DFT results

r2SCAN+U+rVV10 run on kagome-staircase Ni3V2O8, temperature: 300 (remark: without scattering by spins) finished: phonon thermal conductivity κ_ph in the direction where it is highest, from the Boltzmann equation with r2SCAN+U at room temperature = 15.20 W/(m·K), average lattice thermal conductivity of the isotopically pure crystal at room temperature (BTE, r2SCAN+U) = 14.03 W/(m·K), lattice thermal conductivity along the a axis at room temperature from the Boltzmann transport equation with r2SCAN+U = 14.71 W/(m·K), b-axis κ_L at room temperature from the phonon BTE with r2SCAN+U = 11.79 W/(m·K), c-axis lattice thermal conductivity at room temperature from the Boltzmann transport equation with r2SCAN+U = 15.20 W/(m·K)
Ziman's formula (on r2SCAN's electron-phonon coupling, with PBEsol's spin-orbit correction) run on tetragonal MgPd2Pt5 (I4/mmm, #139) finished: temperature coefficient of the phonon-limited resistivity at room temperature (r2SCAN, with any spin-orbit correction) = 0.351 % per K
Boltzmann equation in r2SCAN, with Mg's mass set to 65.4 run on monoclinic MgBe2Se3 (Cc, #9), temperature: 300, mass of: Mg, mass: 65.4 finished: relative coherence contribution to the lattice thermal conductivity at room temperature (BTE, r2SCAN, one element's mass changed) = 1.19 %, four-phonon contribution to the total scattering rate of heat-carrying phonons at room temperature with one element's mass modified (BTE, r2SCAN) = 5.4 %, mean free path Λ_50 at which the normalized cumulative κ_lat reaches 0.5 (r²SCAN BTE, one element's mass modified, T = 300 K) = 140.3 nm, a-axis lattice thermal conductivity κ_lat at room temperature with mass substitution on one element (r2SCAN, phonon BTE) = 12.95 W/(m·K), b-axis lattice thermal conductivity at room temperature (BTE, r2SCAN) with the atomic mass of one element changed = 12.40 W/(m·K), κ_ph ∥ c (300 K, phonon BTE, DFT-r2SCAN, modified mass for one element) = 12.55 W/(m·K)
r2SCAN run on Sr2BiTaO6 (C2/m) finished: formation enthalpy = -2.75 eV per atom
HSE06 run on orthorhombic Sr2CaWO6 (Pmmn, #59) finished: theoretical minimum direct band gap = 4.34 eV, theoretical SOC-corrected band gap = 4.31 eV; vs measured: Sr2CaWO6 (P21/c): band gap = 3.6 eV (powder, diffuse reflectance); Sr2CaWO6 (double perovskite, P21/c): band gap = 3.51 eV (powder, optical gap quoted from earlier work)
r2SCAN+rVV10 run on defect chalcopyrite ZnAl2Se4 finished: density = 4.35 g cm⁻³, decomposition energy ΔE_d (compound minus competing phases) = -28 meV/atom, atomization energy per atom = 3.83 eV per atom; vs measured: density = 4.37 g/cm³ (chalcopyrite type)
r2SCAN+rVV10 run on CsSbAsS4 (P-1), (1-10) surface finished: E_surf = 0.33 J/m²
r2SCAN+rVV10 run on cubic LiRh2Sb (Fm-3m, #225) finished: median-to-maximum ratio of the plasma frequencies along the three principal axes = 1, solar absorptance of a flat surface = 48 %, light transmittance τ_v of a layer of thickness 10 nm under daylight illumination = 26 %, plasmonic FOM (−Re ε/Im ε) at 633 nm = 0.00, reflectivity at 633 nm = 47 %, reflectance difference between polarizations at 633 nm = 0 points
r2SCAN run on rhombohedral K4CdP2 (R-3m, #166) finished: density = 2.17 g cm⁻³, decomposition energy ΔE_d (compound minus competing phases) = -68 meV/atom, atomization energy per atom = 2.08 eV per atom
r2SCAN run on orthorhombic Ti3VC4 (Cmmm, #65) finished: magnetic moment per atom = 0.00 Bohr magnetons per atom
Boltzmann equation in r2SCAN+rVV10 run on SrGa4Se7 (Pc), temperature: 300, grain: 20 finished: κ_l,avg (300 K, phonon BTE, r2SCAN) = 0.62 W/(m·K), lattice thermal conductivity along the least conductive direction at room temperature (BTE, r2SCAN) = 0.50 W/(m·K), κ_ph anisotropy ratio (max/min, 300 K, r2SCAN-BTE) = 1.70, mean relative phonon linewidth at room temperature (BTE, r2SCAN) = 3.01 %, off-diagonal share of the lattice thermal conductivity at room temperature from r2SCAN Boltzmann transport = 28.05 %, direction-averaged lattice thermal conductivity κ_L for 20 nm grains at room temperature from dispersion-corrected r2SCAN = 0.429 W/(m·K)
r2SCAN run on NiPtSi2 (Pmc21) finished: atomic volume = 13.4 Å³ per atom
r2SCAN with the coupling to phonons run on tetragonal Pd5InP (P4/mmm, #123) finished: γ (r2SCAN) = 2.78 mJ/(mol K²)
PBEsol run on hexagonal ScPtAl (P-62m, #189) finished: magnetic moment per atom = 0.00 Bohr magnetons per atom
r2SCAN, harmonic run on monoclinic CuCd2AlS4 (Cm, #8) finished: lowest zone-center optical phonon frequency from r2SCAN (imaginary modes shown as negative) = 44 cm^-1, highest Γ-point phonon frequency without LO-TO splitting (r2SCAN) = 446 cm^-1, lowest cell-doubling phonon frequency (r2SCAN, negative if imaginary) = 9 cm^-1, largest imaginary phonon frequency (r2SCAN, given as negative, 0 if none) = 0 cm^-1, highest r2SCAN phonon frequency = 467 cm^-1, phonon DOS centroid (r2SCAN) = 207 cm^-1
r2SCAN run on tetragonal KGaTe2 (I4/mcm, #140) finished: formation enthalpy = -0.85 eV per atom